DFT results

When Mn2Fe2Ge (space group P4/nmm) is calculated with r²SCAN, the volume is 13.2 Å³ per atom. When LaZnSn (space group P-6m2) is calculated with r²SCAN, the density is 6.76 g/cm³, the cohesive energy is 3.61 eV/atom and the states at Fermi level is 0.56 per eV per atom. We ran r2SCAN+U+rVV10 on LiNbO3-type MnTiO3 and found that its net moment is 0.00 μB per atom. We ran HSEsol on vacancy-ordered double perovskite Cs2TeBr6 (space group Fm-3m) and found that its volume is 35.9 Å³ per atom. Experimentally, it has a volume of 35.71 Å³/atom (diffraction). We ran r2SCAN+U on CoFe2GeO6 (space group R3) and found that its energy of formation is -1.67 eV per atom. When BiPO4 (space group I41/a) is calculated with PBE, the calculated least direct gap is 3.60 eV. When MnRu (space group Pm-3m) is calculated with r²SCAN, the density is 9.66 g/cm³, the energy above competing phases is -45 meV/atom, the cohesive energy is 4.88 eV/atom and the states at Fermi level is 0.48 per eV per atom. We ran HSEsol on CaMg3Se4 (space group Pm) and found that its energy of formation is -1.52 eV per atom. We ran HSEsol on CuZnBS3 (space group C2221) and found that its calculated least direct gap is 3.31 eV, its density is 4.21 g/cm³ and its energy above competing phases is 30 meV/atom. When Mo(OH)3·H2O (space group Pc) is calculated with r2SCAN+U+rVV10, the largest atomic moment is 1.77 μB, the magnetisation is 0.00 T and the lead of parallel spins over the best other order is -6 meV per magnetic atom. We ran r2SCAN+U on MgFeMo2O8 (space group C2/m) and found that its volume is 13.6 Å³ per atom. We ran r²SCAN on U4C2N (space group R-3m) and found that its volume is 15.7 Å³ per atom.